Calculated properties

Q: What does LDA give for Nb2Mo4IrPt (space group Pm) (-1.6% uniaxial strain along [010])?
A: The volume is 15.3 Å³ per atom.

Q: What does r2SCAN give for orthorhombic Ta3NbSi4 (space group #47) (at 10 GPa)?
A: The volume is 14.9 Å³ per atom.

Q: What does MACE-MPA-0 (machine-learned potential) give for tetragonal Al2CuNi (space group #123) (+1% biaxial strain in the (100) plane)?
A: The volume is 12.6 Å³ per atom.

Q: What does GFN1-xTB (tight binding) give for CGeSi4 (space group Imm2)?
A: The volume is 18.1 Å³ per atom.

Q: What does rigid-ion Morse (force field) give for hexagonal ZnMg2O3 (space group #187)?
A: The volume is 11.1 Å³ per atom.

In the lab, ZnS (P63mc) shows a volume of 19.81 Å³/atom (4-layer polytype, diffraction).
Q: What does SevenNet-0 (machine-learned potential) give for 4H-ZnS (space group P63mc)?
A: The volume is 20.3 Å³ per atom.

Q: What does PBE+D3(BJ) give for Ga4TeSeS2 (space group P3m1)?
A: The volume is 24.4 Å³ per atom.

When unstrained InN (P63mc) is measured, the volume is 15.39 Å³/atom (diffraction).
Q: What does GFN1-xTB (tight binding) give for wurtzite InN (space group #186) (-2% biaxial strain in the (10-10) plane)?
A: The volume is 17.0 Å³ per atom.

Task: estimate the PET-OMat-S (machine-learned potential) result for Zn4SiIBr3 (space group P-43m).
Answer: volume 30.1 Å³ per atom

Task: estimate the PBE result for BaPb3S2Se2 (space group R-3m).
Answer: volume 30.3 Å³ per atom

Measurements on unstrained ZrBaO3 (Pm-3m) find a volume of 14.73 Å³/atom (diffraction).
Task: estimate the r2SCAN result for cubic ZrBaO3 (space group #221) (-2.4% uniaxial strain along [110]).
Answer: volume 14.8 Å³ per atom

In the lab, unstrained MnB2 (P6/mmm) shows a volume of 7.93 Å³/atom (diffraction).
Task: estimate the AM05 result for hexagonal MnB2 (space group #191) (+1.5% biaxial strain in the (0001) plane).
Answer: volume 7.5 Å³ per atom

Measurements on unstrained InSb (F-43m) find a volume of 34.12 Å³/atom (diffraction).
Q: What does LDA give for zinc-blende InSb (-0.8% uniaxial strain along [111])?
A: The volume is 33.9 Å³ per atom.

Q: What does r2SCAN give for K2AuBi (space group F-43m)?
A: The volume is 28.8 Å³ per atom.

In the lab, CsO (Immm) at ambient pressure shows a volume of 26.11 Å³/atom (diffraction).
Task: estimate the PBE result for cubic CsO (space group #225) (at 1 GPa).
Answer: volume 25.5 Å³ per atom

Q: What does MACE-MPA-0 (machine-learned potential) give for BiRuO3 (space group R3c) (-0.8% biaxial strain in the (0001) plane)?
A: The volume is 12.7 Å³ per atom.

Experimentally, CdS (F-43m) has a volume of 24.81 Å³/atom (diffraction).
Task: estimate the AM05 result for zinc-blende CdS (space group #216).
Answer: volume 25.3 Å³ per atom

Task: estimate the SevenNet-l3i5 (machine-learned potential) result for orthorhombic Co6Mn (space group #63).
Answer: volume 11.3 Å³ per atom

Q: What does PBEsol give for tetragonal Sn3S2Se (space group #139)?
A: The volume is 24.5 Å³ per atom.

Q: What does r2SCAN give for Hf2TiMoC4 (space group C2/m)?
A: The volume is 11.3 Å³ per atom.

Task: estimate the PBE result for tetragonal SnNa4S4 (space group #114) (-1% uniaxial strain along [110]).
Answer: volume 24.3 Å³ per atom

Q: What does LDA give for monoclinic GaScN2 (space group #12) (+2% biaxial strain in the (001) plane)?
A: The volume is 10.4 Å³ per atom.

In experiments on ZrSiO4 (I41/amd), the volume is 10.91 Å³/atom (diffraction).
Task: estimate the LDA result for cubic ZrSiO4 (space group #216).
Answer: volume 22.9 Å³ per atom

Q: What does PBE give for tetragonal BiAgRb2Cl6 (space group #123)?
A: The volume is 33.5 Å³ per atom.

As measured, Te (P3121) has a volume of 33.99 Å³/atom (diffraction).
Q: What does LDA give for Te (space group Pm-3m)?
A: The volume is 31.4 Å³ per atom.

Task: estimate the MACE-MPA-0 (machine-learned potential) result for HfZrNi2Sn2 (space group R3m) (+3% biaxial strain in the (11-20) plane).
Answer: volume 19.8 Å³ per atom

Task: estimate the PET-MAD-S 1.6+D3(BJ) (machine-learned potential) result for orthorhombic MoW3Se8 (space group #44) (-1.5% biaxial strain in the (010) plane).
Answer: volume 20.3 Å³ per atom

When unstrained ZrO2 (Pca21) is measured, the volume is 11.28 Å³/atom (diffraction).
Task: estimate the MACE-MPA-0 (machine-learned potential) result for ZrO2 (space group Pca21) (+0.75% uniaxial strain along [001]).
Answer: volume 11.9 Å³ per atom

Experimentally, Al2Ni6Gd3 (Im-3m) has a volume of 16.43 Å³/atom (diffraction).
Q: What does PBE+U give for cubic Al2Ni6Gd3 (space group #229)?
A: The volume is 16.4 Å³ per atom.

Task: estimate the MACE-MPA-0 (machine-learned potential) result for LaYS3 (space group P3m1).
Answer: volume 25.4 Å³ per atom

Task: estimate the GFN1-xTB (tight binding) result for GaAl3P2As2 (space group Pm) (-1% biaxial strain in the (001) plane).
Answer: volume 21.5 Å³ per atom

Q: What does PBEsol give for monoclinic Ge2Sb2S5 (space group #8) (+0.8% uniaxial strain along [001])?
A: The volume is 22.5 Å³ per atom.